Experiment gives MnTe (P63/mmc) an ordered moment of 4.62 μB (single crystal, for Mn, 2 K, single-crystal neutron diffraction). Within PBE, MnTe (Cmcm) is found to have a density of states within about 0.4 eV of the Fermi level of 0.622 states/eV per atom and a largest spin moment on one atom of 3.566 μB.

As measured, Na3Sb (hexagonal, Na3As type, P63/mmc) has a band gap of 1.1 eV (n-type). Within HSE06, Na3As-type Na₃Sb (on the lattice of Na3Bi) is found to have a computed band gap of 0.92 eV.

Within PBEsol, ordered Cd₁.₅Mg₀.₅SnO₄ (Pm) (+1% biaxial strain in the (100) plane) is found to have a lattice constant a of 5.446 Å, a lattice constant b of 3.203 Å, a lattice constant c of 9.956 Å, a density of 6.951 g/cm³, a mean distance to the nearest neighbour of 2.116 Å and a shortest distance from Cd to its first shell of neighbours of 2.214 Å.

In experiments on unstrained In2O3 (Ia-3), the electron mass is 0.3 m_e (density-of-states). In₂O₃ (C2/m) (+1% biaxial strain in the (100) plane) was studied in PBEsol, where its mean electron mass equals 0.15 m_e.

Within vdW-DF-cx, ordered HfSe₁.₄Te₀.₆ (P3m1) is found to have a computed band gap of 0.00 eV.

La₂ScAlO₆ (I4/m) (+1% uniaxial strain along [100]) was studied in MACE-MPA-0+D3(BJ) (machine-learned potential), where its volume equals 12.0 Å³/atom.

K2WO4 (C2/m) (+0.8% biaxial strain in the (001) plane) was studied in PBEsol, where its longest distance from O to its first shell of neighbours equals 1.786 Å and its strain normal to the (001) plane equals -0.375 %.

Within LDA, α-cristobalite GeO₂ (-2.4% biaxial strain in the (001) plane, other dimensions held) is found to have an energy relative to the unstrained cell of 2.053 meV/atom and a mean in-plane stress, positive in tension of -1.060 GPa.